Sm2Co7B3 (P6/mmm) by GGA-PBE => V/N 12 Å³ per atom [experiment: volume = 12.03 Å³/atom (diffraction)]
ZrSe2 (P63/mmc) by SCAN (remark: doubtful) => DOS near EF (about ±0.2 eV) 0.119 states/eV per atom